According to HSE, the (11-20) facet of Mg2Zn3S3Te2 in R3m (6.1 Å film) has an ionization potential of 6.14 eV.

At the N12 level, the (100) facet of Ti8Si in I4/mmm (4.3 Å film) shows a work function of 3.20 eV.

At the vdW-DF level, Zr_Nb in caesium hexachloroniobate(V) in R-3m (1 in 4) shows a calculated widest gap near the Fermi level of 1.939 eV and a calculated gap between filled and empty levels of 0.000 eV.

At the r²SCAN level, scheelite SrWO4 in I41/a shows a lattice constant a of 5.432 Å and a lattice constant c of 11.93 Å. In experiments on it, a = 5.408 Å (X-ray powder diffraction).

At the DFT-LDA level, In substituting for Cd (site 5 of 6) in Cd2SSe in Pmm2 (1 in 16) shows a calculated widest gap near the Fermi level of 0.266 eV and a calculated gap between filled and empty levels of 0.000 eV.

According to TASK, Mn_Pd (11-fold site) in dipalladium silicide in P31m (1 in 18) has a density of states within about 0.4 eV of the Fermi level of 0.176 states/eV per atom, a spin polarisation near the Fermi level of -18.51 %, a net spin moment of the cell of 4.361 μB and a largest spin moment on one atom of 4.230 μB.

According to HISS, the (11-20) facet of In4P2AsSb in P3m1 (8.6 Å film) has a calculated band gap of 1.92 eV.

At the DD-PBE0 level, Si3CN4 in Pm shows a calculated band gap of 2.11 eV.